Simulation summary

| formula | space group | method | average volume per atom [A^3/atom] | experiment |
|---|---|---|---|---|
| LaCuC | P42/mmc | r²SCAN | 18.1 | - |
| ThAu2Cd | Fm-3m | r²SCAN | 22.5 | - |
| ZrMoRu2P2 | P21/m | r²SCAN | 14.3 | - |
| TmScS3 | R-3 | r²SCAN | 22.6 | - |
| cadmium aluminum selenide | I-42m | HSE06+D3 | 24.4 | CdAl2Se4 (I-4): volume 25.20 Å³/atom (diffraction) |
| calcium orthovanadate | C2/m | r²SCAN | 12.9 | - |
| NaLiSc2O4 | R-3m | r²SCAN | 10.8 | - |
| hcp lead | - | r²SCAN | 30.9 | volume 29.31 Å³/atom (diffraction) |
| CsK2NaV2O6F2 | P-3m1 | r²SCAN | 17.2 | - |
| BaInGaTe4 | P4/nbm | r²SCAN+rVV10 | 35.5 | - |
| PrFe2P2 | I4/mmm | r²SCAN | 16.5 | - |
| ordered GaSb0.25As0.75 | Pmc21 | r²SCAN+rVV10 | 23.9 | - |
| lithium tungstate | I-42d | r²SCAN | 12.5 | Li2WO4 (C2/c): volume 10.36 Å³/atom (diffraction) |
| Ba2InO3F | P4/nmm | r²SCAN | 17.4 | - |
| CrTiO5 | Cmc21 | r²SCAN+rVV10 | 15.0 | - |
| Ca5Sb3F | P63/mcm | r²SCAN | 27.9 | - |
| Be(OH)2 | Aea2 | r²SCAN+rVV10 | 6.5 | Be(OH)2 (P212121): volume 7.39 Å³/atom (245 K, diffraction) |
| scandium nickel borocarbide | I4/mmm | r²SCAN | 10.0 | - |
| calcium antimonide | Pnma | r²SCAN | 32.3 | - |
| Na2CdS2 | P-4m2 | r²SCAN | 21.7 | - |
| ordered AgTe0.5S1.5 | Cc | r²SCAN | 23.6 | volume 22.90 Å³/atom (diffraction) |
| TlSn2I5 | I4/mcm | r²SCAN+rVV10 | 36.9 | - |
| Ho2PtZn | Fm-3m | r²SCAN | 21.1 | - |
| cobalt antimony sulfide | P21/c | r²SCAN+rVV10 | 16.8 | CoSbS (Pmn21): volume 17.15 Å³/atom (diffraction) |
| Cu3VSe4 | P-43m | r²SCAN+rVV10 | 21.2 | - |
| Cs2YbI2Cl2 | I4/mmm | r²SCAN+rVV10 | 39.5 | - |
| LuZrTe | P4/nmm | r²SCAN+rVV10 | 23.7 | - |
| KCu3S2 | P-3m1 | r²SCAN | 23.3 | KCu3S2 (C2/m): volume 18.23 Å³/atom (diffraction) |
| Ta2NbBi | P4/nmm | r²SCAN+rVV10 | 21.1 | - |
| monoclinic silicon arsenide | - | HSE06+D3 | 21.2 | - |
| Pt4TlAs4P2 | Cc | r²SCAN | 18.7 | - |
| BiSn7F32 | P4/mmm | optB86b-vdW | 13.7 | - |